Computed values

Formula, Space group, Case, Functional, Remark, Result, lab value
ZnAlPS, R3m, -, PBEsol, -, theoretical density 3.253 g/cc; average nearest-neighbor distance 2.315 angstrom; unit cell dimension a 3.834 angstrom; c lattice constant 18.69 angstrom; average distance from the Al site to its 4 nearest neighbors 2.332 angstrom, -
Zn4SSe2Te, P3m1, -, PBEsol, -, theoretical density 5.252 g/cc; average nearest-neighbor distance 2.421 angstrom; unit cell dimension a 4.007 angstrom; c lattice constant 13.17 angstrom; average distance from the Zn site to its 4 nearest neighbors 2.462 angstrom, -
Sn₇C, Amm2, -, r²SCAN, -, theoretical density 5.841 g/cc; average nearest-neighbor distance 2.535 angstrom; unit cell dimension a 4.383 angstrom; length of lattice vector b 8.804 angstrom; c lattice constant 12.42 angstrom, -
wurtzite InAs, P63mc, -, r²SCAN, doubtful, theoretical density 5.527 g/cc, "InAs (sphalerite, F-43m): density 5.66 g/cm³"
InB4N5, R3m, -, PBE, -, theoretical density 4.885 g/cc; average nearest-neighbor distance 1.644 angstrom; unit cell dimension a 2.619 angstrom; c lattice constant 39.17 angstrom; average distance from the In site to its 4 nearest neighbors 2.545 angstrom, -
LuAu₂, I4/mmm, -, PBE, -, theoretical density 15.48 g/cc; average nearest-neighbor distance 2.966 angstrom; unit cell dimension a 3.689 angstrom; c lattice constant 8.969 angstrom; average distance from the Au site to its 10 nearest neighbors 3.005 angstrom, "a = 3.623, c = 8.875 Å (MoSi2 type)"
Y₃FeB₇, Cmcm, -, PBEsol, -, theoretical density 5.434 g/cc; average nearest-neighbor distance 2.037 angstrom; unit cell dimension a 3.379 angstrom; length of lattice vector b 15.59 angstrom; c lattice constant 9.238 angstrom; average distance from the Fe site to its 10 nearest neighbors 2.248 angstrom, "a = 3.423, b = 15.859, c = 9.396 Å (diffraction, on the paper's own axes)"
ordered AlAs₀.₅P₀.₅, P3m1, -, PBE, -, theoretical density 2.988 g/cc; average nearest-neighbor distance 2.415 angstrom; unit cell dimension a 3.967 angstrom; c lattice constant 6.518 angstrom; average distance from the P site to its 4 nearest neighbors 2.409 angstrom, -
TaMoAs₂Cl₂, P6̄m2, -, PBE+D3(BJ), -, theoretical density 7.459 g/cc; average nearest-neighbor distance 2.564 angstrom; unit cell dimension a 3.085 angstrom; c lattice constant 13.44 angstrom; average distance from the As site to its 3 nearest neighbors 2.596 angstrom, -
Sn2SeTe, R-3m, -, PBEsol, -, theoretical density 6.452 g/cc; average nearest-neighbor distance 3.023 angstrom; unit cell dimension a 4.330 angstrom; c lattice constant 21.11 angstrom; average distance from the Sn site to its 6 nearest neighbors 3.059 angstrom, -
RbAgCl₂, P3̄m1, -, PBE, -, theoretical density 3.858 g/cc; average nearest-neighbor distance 2.965 angstrom; unit cell dimension a 4.236 angstrom; c lattice constant 7.319 angstrom; average distance from the Cl site to its 3 nearest neighbors 2.863 angstrom, -
BaSrTiPbO6, F-43m, -, PBEsol, -, theoretical density 7.002 g/cc; average nearest-neighbor distance 2.157 angstrom; unit cell dimension a 8.175 angstrom; average distance from the Pb site to its 6 nearest neighbors 2.138 angstrom, -
GaAlN2, P3m1, -, PBE, -, theoretical density 4.614 g/cc; average nearest-neighbor distance 1.923 angstrom; unit cell dimension a 3.174 angstrom; c lattice constant 5.146 angstrom; closest interatomic contact involving gallium 1.952 angstrom, -
Hg₂SnSe₂Te, I4/mmm, -, LDA, -, theoretical density 8.977 g/cc; average nearest-neighbor distance 2.806 angstrom; unit cell dimension a 4.170 angstrom; c lattice constant 17.13 angstrom; average distance from the Hg site to its 6 nearest neighbors 2.917 angstrom, -
Fe₃Si, Pm3̄m, -, PBE, -, theoretical density 7.132 g/cc; average nearest-neighbor distance 2.525 angstrom; unit cell dimension a 3.571 angstrom; average distance from the Si site to its 12 nearest neighbors 2.525 angstrom, "Fe3Si (Fm-3m): density 7.191 g/cm³ (single crystal, 293 K)"
C, Fd3̄m, -, LDA, -, theoretical density 3.602 g/cc; average nearest-neighbor distance 1.532 angstrom; unit cell dimension a 3.538 angstrom; average distance from the C site to its 4 nearest neighbors 1.532 angstrom, "density 3.52 g/cm³ (diamond, CVD), a = 3.57 Å (cubic, 298 K)"
TaVO₄, Cmmm, spins alternating (110) planes, PBE, -, theoretical density 7.245 g/cc; average nearest-neighbor distance 2.002 angstrom, -
NaTaO₃, R3c, -, PBEsol, -, theoretical density 7.039 g/cc; average nearest-neighbor distance 2.051 angstrom; unit cell dimension a 5.500 angstrom; c lattice constant 13.61 angstrom; average distance from the Na site to its 6 nearest neighbors 2.561 angstrom, NaTaO3 (Pnma): density 7.127 g/cm³ (single crystal)
hexagonal Li₃P, P6₃/mmc, -, PBEsol, -, theoretical density 1.500 g/cc; unit cell dimension a 4.201 angstrom, "density 1.44 g/cm³ (hexagonal, calculated from X-ray cell), a = 4.273, c = 7.594 Å (Na3As type)"
CdBe2Ge2, P4/nmm, -, LDA, -, theoretical density 6.164 g/cc; average nearest-neighbor distance 2.429 angstrom; unit cell dimension a 3.829 angstrom; c lattice constant 10.13 angstrom; average distance from the Cd site to its 16 nearest neighbors 3.053 angstrom, -
Ge7C, Pmn21, -, r²SCAN, -, theoretical density 5.439 g/cc; average nearest-neighbor distance 2.236 angstrom; unit cell dimension a 3.821 angstrom; length of lattice vector b 12.60 angstrom; c lattice constant 6.600 angstrom; average distance from the C site to its 4 nearest neighbors 2.152 angstrom, -
ordered Hf₀.₅Zr₀.₅Ge, Pmmn, -, PBE, -, theoretical density 8.982 g/cc; average nearest-neighbor distance 2.754 angstrom; unit cell dimension a 3.967 angstrom; length of lattice vector b 7.629 angstrom; c lattice constant 5.069 angstrom; average distance from the Zr site to its 12 nearest neighbors 3.051 angstrom, -
ZrSe, P6₃/mmc, -, PBEsol, -, theoretical density 7.328 g/cc; average nearest-neighbor distance 2.725 angstrom; unit cell dimension a 3.475 angstrom; c lattice constant 7.376 angstrom; average distance from the Zr site to its 6 nearest neighbors 2.725 angstrom, -
HfCo2, Fd-3m, -, LDA, -, theoretical density 13.11 g/cc; average nearest-neighbor distance 2.504 angstrom; unit cell dimension a 6.697 angstrom; average distance from the Hf site to its 16 nearest neighbors 2.807 angstrom, a = 6.918 Å (C15 Cu2Mg type)